Calculated properties

Task: estimate the vdW-DF-cx result for a sheet of Pt4Tl2Bi3I3 (remark: doubtful).
Answer: ionisation energy 4.9 eV

Q: What does PBE give for Sb$_4$Si$_3$ [Fd$\bar{3}$m] (remark: doubtful: it includes the strain energy of another functional's geometry)?
A: The formation energy is 0.4 eV atom⁻¹.

Q: What does optB88-vdW give for KCuCrN2 [P-4m2] (on the lattice of KCuWN2) (remark: doubtful)?
A: The N(E) within ~0.2 eV of E$_F$ is 0.380 states/eV per atom.

Task: estimate the revPBE result for ZrP2S6 [Fdd2].
Answer: formation energy -0.8 eV atom⁻¹

Task: estimate the LDA result for ordered MnSe$_{0.5}$Te$_{0.5}$ [P$\bar{6}$m2] ((11$\bar{2}$0) in-plane biaxial strain of -1%).
Answer: average band velocity magnitude at E$_F$ 3.269 10⁵ m/s, largest on-site spin moment 4.113 Bohr magnetons, strain energy 1.561 meV/atom and average of the two in-plane principal stresses (tension taken as positive) -1.194 GPa

Task: estimate the PBEsol result for ordered NaGe$_{0.5}$Sn$_{0.5}$O$_2$ [P$\bar{6}$m2].
Answer: N(E) within ~0.2 eV of E$_F$ 0.039 states/eV per atom

Task: estimate the GLLB-SC result for Cs$_2$F$_2$GaH$_4$Li [C2/m] (+2% axial strain in the [001] direction).
Answer: electron effective mass m* 0.69 m_0

Task: estimate the MACE-MPA-0 (machine-learned potential) result for Ga$_2$LaMn [P4/mmm].
Answer: bulk elastic modulus 71 GPa

Q: What does PBEsol give for CuAlTi2O6 [R3] (+2.4% biaxial strain in the (0001) plane, other dimensions held)?
A: The calculated direct gap E$_g$,dir is 1.030 eV.

Q: What does PBE give for SrTiO3 [Amm2]?
A: The volume per atom is 12 Å³/atom.
When SrTiO3 (Pm-3m) is measured, the volume is 11.91 Å³/atom (diffraction).

Task: estimate the r2SCAN result for La$_5$O$_9$Sc [Cm].
Answer: electron effective mass m* 2.10 m_0

Q: What does PBE give for Cs4InVP4 [I222]?
A: The volume per atom is 36 Å³/atom.

Task: estimate the PBEsol result for AlCNa$_3$Se [Ima2] ((001) in-plane biaxial strain of +1%).
Answer: volume per atom 20 Å³/atom

Q: What does PBE give for CRe$_2$SiY [Cmcm] (under biaxial strain of +2% in the (001) plane, other dimensions fixed)?
A: The mean nearest-neighbour distance is 2.236 Å, the minimum distance from Si to its nearest neighbors is 2.506 Å and the longest Si–X distance (X = first-shell neighbor) is 2.528 Å.

Q: What does PBE give for a 2D slab of ReS4Ta?
A: The calculated direct gap E$_g$,dir is 1.510 eV.

Task: estimate the PET-OMAD-S (machine-learned potential) result for Hf$_4$SiZn [I422] (-1% axial strain in the [110] direction).
Answer: volume per atom 18 Å³/atom